DFT-PBEsol gives neutral tellurium on the zinc site in ZnSnCTe (R3m, rhombohedral) (28-atom cell) a N(E) within ~0.4 eV of E_F of 0.253 states/eV per atom.

DFT-PBE gives the (10-10) face of GeS2 (germanium disulfide) (P3221, trigonal) (11.5 Å film) an electron affinity χ of 4.32 eV.

Measurements on RbBSe3 (P21/c) find a volume of 26.77 Å³/atom (diffraction). PET-OMat-S (machine-learned potential) predicts that RbBSe3 (P21/c, monoclinic) has an average volume per atom of 29.1 Å^3/atom.

DFT-PBE gives RuCoNi2PtAl5 (Amm2, orthorhombic) an average bond length from Pt to its 14 closest atoms of 2.761 Å.

DFT-PBE predicts that Ni2GeSi(010) (Pmc21, orthorhombic) (5.8 Å film) has an E_vac − E_F of 4.34 eV.

DFT-PBE gives a (100) film of CoPt2Ni3 (about 13 Å thick (on the ordered crystal's own axes)) an E_vac − E_F of 5.16 eV.

DFT-PBEsol predicts that FeTi2P2Cl2 (Cm, monoclinic) (remark: doubtful) has a minimum distance between any two atoms of 2.132 Å.

Experiment gives InTe (P63/mmc) a band gap of 1.8 eV (film, 2 layers, scanning tunnelling spectroscopy). hybrid DFT (HSE06) predicts that a sheet of InTe (P63/mmc) (3 layers) has a calculated direct gap E_g,dir of 1.434 eV.

PET-MAD-S 1.6 (machine-learned potential) gives a sheet of Ge4Te3Se (remark: doubtful: it relaxed to a cell whose proportions differ from the given one's by over 8%) an E_mix (reference: GeSe and GeTe sheets of the same type) of 8.359 meV atom⁻¹.

DFT (LDA) gives NbVO5(010) (Cm, monoclinic) (5.6 Å film) a calculated direct gap E_g,dir of 1.808 eV.

hybrid DFT (HSE06) gives a sheet of SnGe3Se4 (P21/m, monoclinic) (1 layer) (remark: doubtful) an ionisation energy of 4.63 eV.

DFT-PBEsol predicts that Al5PAs4 (I-4m2) has an enthalpy of formation of -0.46 eV/atom.

DFT (LDA) gives YScN2(010) (C2/m, monoclinic) (8.3 Å film) a calculated electronic band gap of 0.24 eV.

PET-MAD-S 1.6 (machine-learned potential) predicts that a lead dopant on an indium site in InGaAlSb3 (P3m1, trigonal) (under +1% of biaxial strain in the (0001) plane (on the ordered crystal's own axes), 1 in 4) has a ΔE_sub of 0.79 eV.

hybrid DFT (HSE06) predicts that a sheet of Sr3CaCd4Br16 has an ionisation energy of 8.23 eV.

MS2 gives α-quartz germanium dioxide(0001) (9.6 Å film) an electron affinity χ of 4.64 eV.

PBEsol+D3 predicts that a neutral hydrogen monovacancy in tetragonal cesium bifluoride (32-atom cell) has a net spin magnetization integrated over the cell of 1 μ_B and a highest spin moment of any atom of 0.484 μ_B.

DFT (LDA) predicts that a zinc dopant on an indium site (site 2 of 4) in In4Ga3AlN8 (P3m1, trigonal) (1 in 12) (remark: doubtful) has a net spin magnetization integrated over the cell of 0.000 μ_B and a highest spin moment of any atom of 0.000 μ_B.

SevenNet-l3i5 (machine-learned potential) gives MgZn3Si4N8 (R-3m, rhombohedral) a compression modulus of 246 GPa.

DFT-PBEsol gives Ga4AlN5 (I-4, tetragonal) an enthalpy of formation of -0.80 eV/atom.

hybrid DFT (HSE06) predicts that a neutral sulfur monovacancy in Mg2STe (P3m1, trigonal) (36-atom cell) has a calculated maximum bandgap in the neighbourhood of the Fermi energy of 2.195 eV and a calculated highest occupied to lowest unoccupied eigenvalue gap of 2.195 eV.

DFT-PBE gives a hafnium dopant on an yttrium site (site 2 of 2) in Y2TaNbO8 (C2, monoclinic) (1 in 4) a lattice parameter along the a axis of 6.941 Å, a lattice parameter b of 10.93 Å, a lattice parameter c of 5.078 Å, a doped-site bond distance d_avg, averaged over the 8 nearest neighbours of 2.238 Å and a relative change in volume per atom of -3.205 %.

DFT-PBE gives AlGa3P3As (Amm2, orthorhombic) a calculated electronic band gap of 1.26 eV.

DFT-PBEsol gives GeSiN2O (Cc, monoclinic) an average volume per atom of 12.9 Å^3/atom.

DFT-PBE gives AgSe(110) (F-43m, cubic) (14.8 Å film) a N(E) within ~0.2 eV of E_F of 0.962 states/eV per atom.

DFT-PBEsol predicts that SnSi2N4 (Pm, monoclinic) has a polycrystalline transverse sound velocity of 3.997 km s⁻¹ and a θ_D from the mean sound velocity of 579.3 K.

SevenNet-0+D3(BJ) (machine-learned potential) gives neutral sulfur on the tungsten site (site 2 of 4) in W4S5Te3 (Pm, monoclinic) (24-atom cell, from the pure elements) a ΔE_f of 4.24 eV.

DFT-PBEsol gives YInSc5N7 (Cm) an alloy formation enthalpy from the C2/m parent compounds Y2Sc5N7 and In2Sc5N7 of 2.602 meV atom⁻¹ and a hole eff. mass (directional harmonic avg.) of 0.464 m₀.

DFT-PBEsol gives Sb4Se3SI4 (Pm, monoclinic) a D_calc of 5.291 g/cm^3, a mean nearest-neighbor separation of 2.790 Å, a lattice parameter along the a axis of 9.454 Å, a lattice parameter b of 4.091 Å, a lattice parameter c of 10.26 Å and a lattice angle β of the conventional cell of 90.33 deg.

DFT-PBEsol predicts that SnSi5(11-20) (P3m1, trigonal) (5.9 Å film, hydrogen-capped) has an ionisation energy of 4.81 eV.

DFT-PBE gives a vanadium dopant on a tungsten site in ZnWO4 (zinc tungstate) (P2/c, monoclinic) (1 in 4) a net spin magnetization integrated over the cell of 0.999 μ_B and a highest spin moment of any atom of 0.119 μ_B.

PBE+D3(BJ) gives a neutral Ga interstitial in Ga2AlP2As (P3m1) (24-atom cell, from the pure elements) (remark: doubtful: it includes the strain energy of another functional's geometry) a ΔE_f of 3.36 eV.